Simulation summary

DFT (LDA) predicts that BaTe4O9 (space group C2/c) has a formation energy per atom of -1.63 eV/atom.
vdW-DF-cx gives tetragonal pentamolybdenum trisilicide (space group I4/mcm) a formation energy per atom of -0.42 eV/atom. In the lab, it shows a formation enthalpy of -67.8 kcal/mol (298 K).
DFT-PBE gives full-Heusler Ru2TiSi a formation energy per atom of -0.87 eV/atom.
revPBE gives tetragonal barium dicarbide (space group I4/mmm) a formation energy per atom of 0.04 eV/atom. As measured, it has a formation enthalpy of -74.9 kJ/mol (298.15 K).
PET-MAD (a learned potential that was trained on r2SCAN), at its own relaxed structure and not DFT's gives the Re-Al compound Re2Al (space group I4/mmm) a formation energy per atom of -0.30 eV/atom.
rev-vdW-DF2 predicts that defect chalcopyrite mercury gallium sulfide has a formation energy per atom of -0.57 eV/atom.
PET-OMATPES (a learned potential that was trained on r2SCAN), at its own relaxed structure and not DFT's predicts that manganous bromide (space group P-3m1) has a formation energy per atom of -1.29 eV/atom. In the lab, it shows a formation enthalpy of -92 kcal/mol (298 K, from Mn(s) and liquid Br2, evaluated from literature data).
MACE-MPA-0 (a learned potential that was trained on PBE), at its own relaxed structure and not DFT's predicts that FeB-type YPt has a formation energy per atom of -1.26 eV/atom. As measured, YPt (Pnma) has a formation enthalpy of -208 kJ/mol (powder, direct synthesis calorimetry at 1473 K).
r2SCAN+rVV10 predicts that Ni3Si (space group Pm-3m) has a formation energy per atom of -0.45 eV/atom. As measured, Ni3Si (Pm-3m) has a formation enthalpy of -149.1 kJ/mol (298 K).
BEEF-vdW gives SbTeI (space group C2/m) a formation energy per atom of -0.24 eV/atom. In the lab, it shows a formation enthalpy of -55.9 kJ/mol (at 298 K, by electromotive force measurements).
PET-MAD (a learned potential that was trained on r2SCAN), at its own relaxed structure and not DFT's predicts that CsCl-type ZrIr has a formation energy per atom of -0.84 eV/atom.
optB86b-vdW predicts that cubic rubidium hexaiodotellurate(IV) has a formation energy per atom of -0.79 eV/atom.
r2SCAN0 gives natisite-type Li2TiGeO5 a formation energy per atom of -2.58 eV/atom.
r2SCAN+D4 predicts that EuGa2Se4 (europium gallium selenide) (space group Fddd) has a formation energy per atom of -1.21 eV/atom.
revTPSS predicts that AlB2-type HfB2 (space group P6/mmm) has a formation energy per atom of -1.12 eV/atom. As measured, it has a formation enthalpy of -335.98 kJ/mol (AlB2 type, 298 K).
MS2 predicts that cubic barium zirconium oxide (space group Pm-3m) has a formation energy per atom of -3.42 eV/atom. In the lab, BaZrO3 (Pm-3m) shows a formation enthalpy of -1779.4 kJ/mol.
MACE-MPA-0 (a learned potential that was trained on PBE), at its own relaxed structure and not DFT's gives epsilon-iron monosilicide a formation energy per atom of -0.51 eV/atom. As measured, it has a formation enthalpy of -75 kJ/mol.
revPBE gives thallium bismuth ditelluride (space group R-3m) a formation energy per atom of -0.33 eV/atom.
MS2 gives the Pr-Ni compound PrNi5 (space group P6/mmm) a formation energy per atom of -0.20 eV/atom. In the lab, PrNi5 (P6/mmm) shows a formation enthalpy of -0.278 eV/atom (298 K, aluminium solution calorimetry).
DFT (r2SCAN) gives indium tribromide (space group C2/m) a formation energy per atom of -1.02 eV/atom. As measured, it has a formation enthalpy of -429 kJ/mol (298 K).
HSE06+D3 predicts that CaTe2O5 (space group P21/c) has a formation energy per atom of -1.68 eV/atom.
HSE06+D3 gives VAu2 (space group Cmcm) a formation energy per atom of -0.26 eV/atom.
PBE+D3 predicts that Sc5Ga3 (space group P63/mcm) has a formation energy per atom of -0.55 eV/atom. As measured, it has a formation enthalpy of -0.616 eV per atom (give or take 0.021, by high-temperature direct synthesis calorimetry).
optB86b-vdW gives cubic gadolinium sesquioxide a formation energy per atom of -3.65 eV/atom. Experiment gives it a formation enthalpy of -434 kcal/mol (298 K).
BLYP predicts that K2Mo3O10 (space group C2/c) has a formation energy per atom of -2.23 eV/atom.
hybrid DFT (HSE06) predicts that KGaSnSe4 (potassium gallium tin selenide) (space group I222) has a formation energy per atom of -0.82 eV/atom.
LAK predicts that yttrium disilicide (space group P6/mmm) has a formation energy per atom of -0.42 eV/atom.
vdW-DF3-opt2 gives dithorium trisulfide (space group Pnma) a formation energy per atom of -2.09 eV/atom. As measured, it has a formation enthalpy of -258.6 kcal/mol (298 K, solution calorimetry).
vdW-DF2 predicts that K2Mn(SO4)2·2H2O (space group P-1) has a formation energy per atom of -1.50 eV/atom. Experiment gives K2Mn(SO4)2(H2O)2 (phase not stated) a formation enthalpy of -743.7 kcal/mol (298 K).
vdW-DF-cx gives half-Heusler titanium cobalt antimonide a formation energy per atom of -0.68 eV/atom.
r2SCAN0 predicts that rhombohedral cesium tribromogermanate (space group R3m) has a formation energy per atom of -1.27 eV/atom.
optB86b-vdW predicts that C15 CsBi2 has a formation energy per atom of -0.42 eV/atom.